Computed values

[GGA-PBEsol] (11-20)-oriented rhombohedral AgCrSeTe surface (R3m, #160), slab thickness = 3.8 Å: maximum atom-resolved spin moment = 3.264 Bohr magnetons
[GGA-PBE] cubic Mg3Cu3As4 (P-43m, #215), neutral vacant magnesium site, 40 atoms per supercell: average displacement of first-nearest-neighbor atoms away from the defect site = -0.170 angstrom, maximum host-atom displacement = 1.104 angstrom
[DFT-LDA] tetragonal NbCrN (P4/nmm, #129), neutral hydrogen interstitial, 24-site supercell, all Δμ = 0 relative to the elemental phases (remark: doubtful: it includes the strain energy of another functional's geometry): formation energy E_f = -0.2 eV
[GGA-PBE] tetragonal HfTi3N4 (P4/mmm, #123): DOS near EF (about ±0.4 eV) = 0.418 states/eV per atom
[optB88-vdW] cubic Zr3TiN4 (Pm-3m, #221), neutral vacant titanium site, 32-site supercell, all Δμ = 0 relative to the elemental phases (remark: doubtful: it includes the strain energy of another functional's geometry): formation energy E_f = 2.2 eV
[r2SCAN meta-GGA] cubic Sc4Co7Ge6 (Im-3m, #229), neutral vacant germanium site, 34 atoms per supercell: DOS near EF (about ±0.4 eV) = 0.685 states/eV per atom
[GGA-PBE] orthorhombic FeAlF5 (Immm, #71): V/N = 12 Å³ per atom [observed: volume 11.71 Å³/atom (diffraction)]
[GGA-PBE] hexagonal AuCuSn2 (P-6m2, #187), neutral copper-on-tin antisite (next to 3 Au and 3 Cu), 32 atoms per supercell: average displacement of first-nearest-neighbor atoms away from the defect site = -0.087 angstrom, maximum host-atom displacement = 0.131 angstrom
[GGA-PBE] orthorhombic FeCo3B2 (Fmm2, #42), ruthenium substitutional on iron, substituted fraction x = 1/6: DOS near EF (about ±0.4 eV) = 0.944 states/eV per atom, degree of spin polarisation around EF = -45.76 %, net μ_spin per cell = 30.08 Bohr magnetons, maximum atom-resolved spin moment = 2.123 Bohr magnetons
[r²SCAN+D4] InGa5Al2Se8 (P3m1), Cl substituting for Se (site 2 of 8), 4.17% Cl (remark: doubtful): net μ_spin per cell = 0.499 Bohr magnetons, maximum atom-resolved spin moment = 0.040 Bohr magnetons
[HSE06@PBE] (11-20)-oriented hexagonal ZnTe surface (P63mc, #186), slab thickness = 8.6 Å: ionization energy = 5.8 eV [observed: ZnTe (F-43m): ionisation energy 5.79 eV]
[DFT-LDA] (010)-oriented monoclinic AlGaAs2 surface (Cm, #8), slab thickness = 9.9 Å: ionization energy = 5.5 eV